First-principles data

| formula | space group | case | measured | theory | remark | result |
|---|---|---|---|---|---|---|
| Hf2SnSiO8 | I-4m2 | +2.4% uniaxial strain along [110], other dimensions held | - | r²SCAN | - | computed smallest direct gap 4.054 eV |
| SnGeTe2 | R-3m | +2.25% shear strain between [1-100] and [0001] | - | PBE | - | energy relative to the unstrained cell 2.396 meV/atom; shear stress 1.128 GPa |
| tetragonal CaBi2Pb | No. 123 | - | - | LDA | - | volume 28.5 Å³ per atom |
| CsCl-type LiAu | Pm-3m | - | - | SCAN | - | density of states within about 0.2 eV of the Fermi level 0.220 states/eV per atom |
| monoclinic Na2NiO2 | No. 11 | - | - | HSE06 | - | computed smallest direct gap 3.738 eV |
| tetragonal MoNbRu2 | No. 139 | - | - | PBE | - | density of states within about 0.2 eV of the Fermi level 1.208 states/eV per atom; mean Fermi velocity 4.547 10⁵ m/s |
| orthorhombic Ta2Mo3Co3 | No. 38 | - | - | PET-OMat-S (machine-learned potential) | - | volume 14.5 Å³ per atom |
| antiperovskite Sc3InN | No. 221 | - | - | PBEsol | - | formation energy -1.24 eV per atom |
| gallium nitride | - | uniaxial strain ε = +1% along [1-100] | unstrained GaN (P63mc): volume = 11.52 Å³/atom (diffraction) | PET-OMat-S (machine-learned potential) | - | volume 11.8 Å³ per atom |
| trigonal MgZnAsI | No. 156 | - | - | LDA | - | formation energy -0.48 eV per atom |
| α-calcium digermanide | - | - | - | PET-OMat-S (machine-learned potential) | - | elastic Debye temperature 328.5 K |
| rhombohedral WSTe | No. 160 | - | - | PBE+D3(BJ) | - | lattice constant a 3.327 Å; lattice constant c 19.31 Å; density 9.246 g/cm³; mean distance to the nearest neighbour 2.523 Å; shortest distance from Te to its first shell of neighbours 2.718 Å; longest distance from Te to its first shell of neighbours 2.718 Å |
| monoclinic ordered HgS0.25Se0.5Te0.25 | No. 8 | - | - | Stillinger-Weber (force field) | - | bulk modulus 52 GPa |
| 4H-silicon carbide | No. 186 | ε_biax = -0.5% in the (10-10) plane | unstrained SiC (3-layer polytype, F-43m): highest zone-centre phonon = 795 cm⁻¹ (Raman) | PBEsol | without LO-TO splitting | highest zone-center phonon frequency 916 cm⁻¹ |
| tetragonal Li4VH4 | No. 87 | - | - | PBE | not the ground state; doubtful: it includes the strain energy of another functional's geometry | formation energy -0.19 eV per atom |
| rock-salt yttrium nitride | No. 225 | - | smallest direct gap = 1.45 eV (powder, optical absorption edge) | LDA | doubtful: the gap is so narrow that the bands may be crossed or inverted | computed smallest direct gap 0.483 eV |
| Hg3SO6 | P3121 | +2.4% biaxial strain in the (0001) plane, other dimensions held | - | r2SCAN+D3(BJ) | - | mean electron effective mass 0.31 electron masses |
| rhombohedral gallium phosphide | No. 166 | ε_biax = +0.5% in the (11-20) plane | - | MACE-MPA-0+D3(BJ) (machine-learned potential) | - | energy relative to the unstrained cell 0.557 meV/atom; mean in-plane stress, positive in tension 0.897 GPa |
| In3GaP4 | R3m | -2.4% biaxial strain in the (0001) plane | - | PBEsol | - | lattice constant a 3.982 Å; lattice constant c 40.63 Å; density 4.804 g/cm³; mean distance to the nearest neighbour 2.445 Å; shortest distance from P to its first shell of neighbours 2.347 Å; longest distance from P to its first shell of neighbours 2.542 Å |
| BiSbSeTe2 | R3m | -0.75% biaxial strain in the (0001) plane | - | PBE+D3(BJ) | without LO-TO splitting | highest zone-center phonon frequency 173 cm⁻¹ |
| monoclinic ordered Ge0.5Si4.5C | No. 8 | - | - | AM05 | - | density of states within about 0.4 eV of the Fermi level 0.122 states/eV per atom |
| monoclinic ordered Ge1.5Si1.5N4 | No. 5 | uniaxial strain ε = +3.6% along [100] | - | PBE | doubtful | hole mass (harmonic mean over directions) 1.436 m_e; energy relative to the unstrained cell 14.02 meV/atom |
| rhombohedral Mn2Ni4MgSi | No. 166 | - | - | SevenNet-l3i5 (machine-learned potential) | without LO-TO splitting | highest zone-center phonon frequency 296 cm⁻¹ |
| orthorhombic HgZnPI | No. 25 | ε_biax = +1% in the (001) plane | - | LDA | - | hole mass (harmonic mean over directions) 0.363 m_e; energy relative to the unstrained cell 1.360 meV/atom; mean in-plane stress, positive in tension 0.785 GPa |